DFT results

| Crystal | Symmetry | Case | measured | Method | Remark | Result |
|---|---|---|---|---|---|---|
| gamma-Mg₂GeO₄ | - | -3% [001] uniaxial strain | unstrained Mg2GeO4 (Fd-3m): volume = 10.01 Å³/atom (diffraction) | rigid-ion Morse (force field) | - | volume 10.3 Å³/atom |
| ordered CaIn₀.₅Ga₀.₅N | P4mm | pressurized to 3 GPa | - | SevenNet-0 (machine-learned potential) | - | lowest zone-center optical phonon frequency (negative if imaginary) 74.36 1/cm |
| MoPt₄ | I4/m | +0.5% equibiaxial strain in (001) | - | MEAM (force field) | - | volume 14.9 Å³/atom |
| tetradymite-type Bi2Te2Se | R-3m | +5.4% shear strain between [11-20] and [1-100] | - | PET-MAD-S 1.6+D3(BJ) (machine-learned potential) | - | lowest zone-center optical phonon frequency (negative if imaginary) 35.50 1/cm |
| orthorhombic CaCl₂ | Pnnm | - | - | r2SCAN meta-GGA | - | shear modulus (VRH average) 13.61 GPa; aggregate Young's modulus Y (VRH) 34.53 GPa; Poisson's ratio νH in the Hill approximation 0.269; aggregate compressional wave velocity VP 4.434 km s⁻¹; polycrystalline shear wave velocity 2.494 km s⁻¹ |
| V₄CN | C2/m | fixed Ta₄CN cell | - | PBEsol+DMFT | - | theoretical band gap 0.00 eV |
| InAlWO₆ | P-31c | - | - | r2SCAN meta-GGA | - | static dielectric constant 22.0 |
| Nb₃TiC₂N₂ | Pmm2 | - | - | GGA-PBEsol | - | mean density of states in a window of roughly ±0.2 eV centred on EF 0.356 states/eV per atom; shear modulus (VRH average) 191.9 GPa; aggregate Young's modulus Y (VRH) 477.0 GPa; Poisson's ratio νH in the Hill approximation 0.243; aggregate compressional wave velocity VP 8.693 km s⁻¹; polycrystalline shear wave velocity 5.068 km s⁻¹ |
| HgNi | Pm-3m | -2.25% equibiaxial strain in (001) | - | GGA-PBEsol | - | mean density of states in a window of roughly ±0.2 eV centred on EF 0.605 states/eV per atom; average band velocity magnitude at EF 5.355 10⁵ m/s; strain energy Es 1.568 meV atom⁻¹; average in-plane stress (tensile positive) -0.386 GPa |
| hexagonal diamond Si | P6₃/mmc | +1% strain along the [0001] axis, no transverse cell relaxation | unstrained Si (4-layer polytype, P63/mmc): highest zone-centre phonon = 516 cm⁻¹ (powder, Raman at room temperature) | GGA-PBEsol | without LO-TO splitting | highest phonon wavenumber at q = 0 (without LO–TO splitting) 500 1/cm |
| MgBeZn4Se2Te4 | Cm | - | - | r2SCAN meta-GGA | - | average electronic part of the relative permittivity 6.806; mean long-wavelength refractive index 2.609 |
| COS | R3m | pressurized to 3 GPa | - | DFT-LDA | - | volume 15.4 Å³/atom |